Calculated properties

tetragonal CaWO4 (space group I41/a) | HSE06 | calculated band gap Eg: 5.7 eV
PbAt2, sheet, two layers, turned 180°, At over a deeper At | LDA (VWN) | calculated band gap Eg: 1.7 eV
hexagonal CsMnBr3 (space group P63/mmc) | r²SCAN+rVV10 (remark: not the ground state) | net magnetization: 1.0 μB/atom
tetragonal BaEuCu2Se2F2 (space group P4mm), SL with (m, n) = (1, 1) | r²SCAN | calculated band gap Eg: 0.4 eV
orthorhombic CaCe3S4 (space group Cmmm) | GGA-PBEsol | N(E) within ~0.4 eV of EF: 2.875 states/eV per atom | spin polarisation in the vicinity of the Fermi level: 49.96 % | maximum local spin moment: 0.704 μB
hexagonal La2NiCuAs2 (space group P-6m2) | GGA-PBEsol | N(E) within ~0.4 eV of EF: 0.652 states/eV per atom | Voigt–Reuss–Hill shear modulus: 49.51 GPa | VRH-averaged elastic modulus E: 127.6 GPa | second-order elastic constant C11: 183.4 GPa | second-order elastic constant C12: 85.98 GPa | second-order elastic constant C13: 60.94 GPa
orthorhombic Co2NiCuIn4 (space group Pmm2) | GGA-PBEsol | net magnetization: 0.1 μB/atom
tetragonal MnCo2Sn (space group P4/mmm) | BLYP | net magnetization: 1.3 μB/atom [measured: MnCo2Sn (Fm-3m): saturation moment per atom = 1.27 μB (saturation magnetisation)]
orthorhombic Zr2NbVC2N2 (space group Pmm2), SL with (m, n) = (1, 1) | r²SCAN-L | N(E) within ~0.4 eV of EF: 0.423 states/eV per atom
tetragonal Sc4Au2TlCd (space group P4/mmm), SL with (m, n) = (2, 2) | r²SCAN | average volume per atom: 21 Å³ per atom
monoclinic HfTiWAl2Ga (space group Cm), SL with (m, n) = (1, 1) | PBEsol+DMFT | largest lasting magnetic moment of any d shell in the paramagnetic regime: 0.228 μB | largest instantaneous d-shell magnetic moment: 1.600 μB | quasiparticle mass enhancement: 1.106
rhombohedral ZnHgAs2P2 (space group R3m), SL with (m, n) = (2, 2) | r²SCAN (remark: doubtful: it includes the strain energy of another functional's geometry) | formation energy: 0.2 eV/atom
SiP, nanosheet, 2L, parallel orientation, P eclipsing P | HSEsol | ionization potential: 6.2 eV
ZrTaV2Ge2 (space group P4mm) | LDA (remark: doubtful: it includes the strain energy of another functional's geometry) | formation energy: -0.6 eV/atom
hexagonal Mg4NiPdAl2 (space group P-6m2), SL with (m, n) = (3, 3) | r²SCAN (remark: doubtful: the k-mesh, or the interpolation on it, may be too coarse) | N(E) within ~0.4 eV of EF: 0.318 states/eV per atom
monoclinic Sc4Mn4Si3Ge (space group Pm) | GGA-PBEsol | N(E) within ~0.4 eV of EF: 0.872 states/eV per atom | spin polarisation in the vicinity of the Fermi level: -15.26 % | maximum local spin moment: 1.794 μB
AgAu (space group P4/mmm), 3 + 3 superlattice | PBEsol+D3 | average volume per atom: 17 Å³ per atom
tetragonal Ca2Cu2BiSb (space group P-4m2), SL with (m, n) = (1, 1) | GGA-PBEsol | average volume per atom: 23 Å³ per atom
hexagonal MnAl2Ge (space group P63/mmc) | GGA-PBEsol | lattice parameter along the a axis: 4.072 Å | length of lattice vector c: 7.928 Å | mass density: 5.295 g cm⁻³ | nearest-neighbor distance averaged over all atoms: 2.467 Å | average distance between Ge and its 3 nearest neighbours: 2.351 Å
Ca2In2S5, nanosheet, bilayer, 180° twist, S on top of S | r²SCAN+rVV10 | conduction band minimum below the vacuum level: 4.7 eV
rhombohedral Li2Lu2Pd2SiGe (space group R3m), SL with (m, n) = (1, 1) | LDA (remark: doubtful: it includes the strain energy of another functional's geometry) | formation energy: -0.8 eV/atom
monoclinic SrNiCuAu (space group Pm), SL with (m, n) = (1, 1) | GGA-PBEsol | average volume per atom: 20 Å³ per atom
tetragonal Mn2FeIr2CoGa2 (space group P-4m2) | GGA-PBEsol | formation energy: -0.2 eV/atom
AgCuAl2Se2Te2 (space group C2) | r²SCAN (remark: doubtful) | hole effective mass (harmonic mean over directions): 0.385 m₀
orthorhombic Ti3Al (space group Pmmn) | rSCAN | N(E) within ~0.4 eV of EF: 0.943 states/eV per atom
tetragonal GdZr2Pd2 (space group I4/mmm) | GGA-PBEsol | net magnetization: 1.5 μB/atom
triclinic Hf2ZrTiC2Si2 (space group P1), SL with (m, n) = (2, 2) | r²SCAN | average distance between Zr and its 2 nearest neighbours: 2.283 Å
tetragonal Ti2CuAl2 (space group I4mm) | MACE-MPA-0 (machine-learned potential) | average volume per atom: 15 Å³ per atom
orthorhombic InSe (space group Pnnm) | r²SCAN+D4 | formation energy: -0.6 eV/atom [measured: InSe (phase not stated): formation enthalpy = -118 kJ/mol (298.15 K)]
Mg4Ru2CuAg (space group P4/mmm), 3 + 3 superlattice | r²SCAN | average volume per atom: 15 Å³ per atom
monoclinic Ti2Co2SiGe (space group P21/m), SL with (m, n) = (2, 2) | optPBE-vdW | N(E) within ~0.4 eV of EF: 0.770 states/eV per atom
rhombohedral RbScSe2 (space group R3m) | HSE06 | electron effective mass: 0.69 m₀